First-principles data

Calculations on ZrPt2S2Te4 [P3m1] (at 0.5 GPa) with optB88-vdW yield a density of electronic states g(E) within roughly 0.2 eV on either side of the Fermi level of 0.484 states/eV per atom.

Calculations on tetragonal Pd$_4$Nb [I4/m] with vdW-DF2 yield a lowest Γ-point phonon frequency excluding acoustic modes (imaginary reported as negative) of 107.2 cm^-1.

With r2SCAN, we obtain for CsAcTeSe [R3m] (-0.5% uniaxial strain along [11-20]) an E$_{strain}$ of 0.130 meV atom⁻¹ and a uniaxial stress σ (positive in tension) of -0.195 GPa.

Calculations on Y3Pt2CuAl3 [P-62m] with r2SCAN yield a 300 K lattice-scattering resistivity in the basal plane of 37.42 μΩ-cm, a ρ$_c$ (phonon-limited, 300 K) of 15.98 μΩ-cm, a total EPC strength λ of 0.439 and an average distance an electron travels between collisions at room temperature of 5.739 nm.

With HSE06, we obtain for Ba2CoGa [R3m] a cell volume per atom of 35.7 Å3/atom.

Calculations on cubic Al$_7$Hf [Fm$\bar{3}$m] with PBEsol yield an intrinsic resistivity at 300 K of 15.8 μΩ-cm.

Calculations on orthorhombic InCr$_2$B$_2$ [Cmmm] (uniaxial strain ε = +4.5% along [010]) with SevenNet-l3i5 (machine-learned potential) (remark: without LO-TO splitting) yield a highest Γ-point phonon frequency of 962 cm^-1.

With HSE06+D3, we obtain for monoclinic PNO$_2$F$_6$ [C2/m] (remark: doubtful: two programs disagree under rVV10) a cell volume per atom of 12.2 Å3/atom.

With LAK, we obtain for TiAuZn2 [F-43m] a density of electronic states g(E) within roughly 0.2 eV on either side of the Fermi level of 0.479 states/eV per atom and an average Fermi velocity of 4.229 10⁵ m/s.

With HISS, we obtain for MgCd5S2Te4 [P3m1] (at 1.5 GPa) a calculated VBM–CBM gap of 1.45 eV.

Calculations on NaSr2LiCl6 [R3] with vdW-DF2 yield a harmonic average of the effective mass of holes over crystal directions of 1.662 m0.

Calculations on Ge5Si [P21] with PET-OMat-S (machine-learned potential) yield a Debye temperature from elastic constants of 343.8 K.

Calculations on trigonal ReWS$_3$Se [P3m1] with r2SCAN yield a density of electronic states g(E) within roughly 0.2 eV on either side of the Fermi level of 0.468 states/eV per atom.

With GFN1-xTB (tight binding), we obtain for face-centered cubic Ir (biaxially strained by +1.6% in the (111) plane, cell otherwise fixed) an E$_{strain}$ of 12.02 meV atom⁻¹ and an average in-plane stress (tensile positive) of 7.088 GPa.

Calculations on monoclinic ordered SrCd$_2$Al$_{0.5}$In$_{0.5}$Si [C2] (at 1.5 GPa) with PBEsol yield a lowest Γ-point phonon frequency excluding acoustic modes (imaginary reported as negative) of 49.93 cm^-1.

Calculations on CdMgO2 [P63/mmc] with MS2 yield an enthalpy of formation of -1.26 eV/atom.

With PET-OMat-S (machine-learned potential), we obtain for hexagonal Ag$_2$Hf [P6/mmm] a lowest Γ-point phonon frequency excluding acoustic modes (imaginary reported as negative) of 46.60 cm^-1.

Calculations on tetragonal PtZnCaGe$_2$ [I$\bar{4}$m2] with optB86b-vdW yield a density of electronic states g(E) within roughly 0.2 eV on either side of the Fermi level of 0.339 states/eV per atom.

With PET-OMat-S (machine-learned potential), we obtain for orthorhombic ordered Mg$_{0.8}$Zn$_{0.2}$S$_{0.4}$Se$_{0.6}$ [Imm2] a cell volume per atom of 24.7 Å3/atom.

Calculations on tetragonal NiGe$_2$ [I4/mcm] with MS1 yield a density of electronic states g(E) within roughly 0.2 eV on either side of the Fermi level of 0.450 states/eV per atom.

Calculations on tetragonal MnCuAgSiTe$_4$ [I$\bar{4}$] with HSE06 yield a largest single-site spin moment (m$_{max}$) of 4.654 Bohr magnetons.

With PBEsol, we obtain for cubic Ni$_3$Nb [Pm$\bar{3}$m] a density of electronic states g(E) within roughly 0.2 eV on either side of the Fermi level of 1.901 states/eV per atom, an average Fermi velocity of 1.566 10⁵ m/s, a spin polarization near the Fermi level of 17.72 % and a largest single-site spin moment (m$_{max}$) of 0.161 Bohr magnetons.

With r2SCAN, we obtain for triclinic ordered Sr$_3$Al$_2$As$_{0.5}$P$_{3.5}$ [P1] a cell volume per atom of 25.2 Å3/atom.

With SevenNet-l3i5 (machine-learned potential), we obtain for Ti2GaS [R3m] a lowest Γ-point phonon frequency excluding acoustic modes (imaginary reported as negative) of 125.2 cm^-1.

With PBEsol, we obtain for tetragonal ordered In$_{0.5}$Al$_{0.5}$P [P$\bar{4}$m2] (+0.5% equibiaxial strain in (110)) an E$_{strain}$ of 0.369 meV atom⁻¹ and an average in-plane stress (tensile positive) of 0.518 GPa.

With PET-MAD-S 1.6+D3(BJ) (machine-learned potential), we obtain for rhombohedral CdBe$_3$S$_3$Se [R3m] a G$_{Hill}$ of 40.78 GPa, an aggregate Young's modulus Y (VRH) of 104.3 GPa, a C$_{11}$ of 130.1 GPa, a C$_{12}$ of 41.64 GPa, a C$_{13}$ of 46.48 GPa and a C$_{33}$ of 189.9 GPa.

Calculations on trigonal ordered Mg$_{0.25}$Cd$_{0.5}$Hg$_{0.25}$S [P3m1] with r2SCAN yield a lattice parameter along the a axis of 4.138 Å, a c of 13.43 Å, a mass per unit volume of 4.821 g/cm^3 and a mean nearest-neighbour distance of 2.514 Å.

Calculations on hexagonal Pt$_3$SrSi$_2$ [P6/mmm] with HSEsol+SOC yield a cell volume per atom of 16.9 Å3/atom.

With LDA, we obtain for cubic TiWTa$_2$ [Fm$\bar{3}$m] (lattice fixed to that of Ta$_2$WRu) (remark: doubtful) an average Fermi velocity of 5.218 10⁵ m/s.

Calculations on V4NiPd [P2/m] with r2SCAN yield a density of electronic states g(E) within roughly 0.4 eV on either side of the Fermi level of 1.014 states/eV per atom, a maximum phonon frequency at Γ (simulation cell) of 312.1 cm^-1 and a mixing enthalpy with respect to Fmmm V$_2$Pd and Fmmm V$_2$Ni of 4.259 meV atom⁻¹.

Calculations on tetragonal CuNiHf$_4$ [P4/mmm] with SevenNet-0 (machine-learned potential) yield a cell volume per atom of 18.5 Å3/atom.

When WNa2O4 (Fd-3m) is measured, the refractive index is 1.679 (powder, at 589 nm, grain immersion). Calculations on tetragonal WNa$_2$O$_4$ [I$\bar{4}$2m] with PBEsol yield a lowest Γ-point phonon frequency excluding acoustic modes (imaginary reported as negative) of 114.2 cm^-1, a relative permittivity ε$_r$ (electronic contribution, averaged over directions) of 2.279, a directionally averaged long-wavelength refractive index of 1.510 and a double refraction (n$_e$ − n$_o$) of 0.026.